DFT results

r²SCAN+rVV10 gives B1 Br9 Cl6 Cs3 F4 Ga1 Rb12 (space group No. 160) a formation energy of -2.20 eV/atom.
r²SCAN+rVV10 gives Ga10 S8 Se12 Zn5 (space group No. 121) a formation energy of -0.80 eV/atom.
DFT (r2SCAN) gives BaCaCo2Si2 (space group Pmma) a formation energy of -0.43 eV/atom.
DFT (r2SCAN) gives N3 Nb1 Zr2 (space group No. 139) a formation energy of -1.66 eV/atom.
DFT (r2SCAN) predicts that H8 N4 Th5 (space group No. 166) has a formation energy of -1.16 eV/atom.
DFT (r2SCAN) gives K3Sr5Ge4Ta4O24 (space group P-6m2) a formation energy of -2.71 eV/atom.
DFT (r2SCAN) predicts that Er16Ru3Rh3Pt42 (space group R3m) has a formation energy of -1.05 eV/atom.
DFT (r2SCAN) gives B4 H2 N4 O7 Si4 (space group No. 5) a formation energy of -2.02 eV/atom.
DFT (r2SCAN) gives tungsten trioxide (WO3) (space group No. 183) a formation energy of -2.29 eV/atom. Measurements on WO3 (monoclinic, P21/c) find a formation enthalpy of -842.7 kJ/mol (298 K).
DFT (r2SCAN) predicts that orthorhombic PtSi (space group Pnma) has a formation energy of -0.69 eV/atom. Experimentally, it has a formation enthalpy of -120 kJ/mol (298.15 K).
r²SCAN+U+rVV10 gives Ca1 Cu1 I2 O2 Sr1 (space group No. 104) a formation energy of -2.00 eV/atom.
DFT (r2SCAN) gives Co4 Fe1 Mn3 (space group No. 123) a formation energy of -0.16 eV/atom.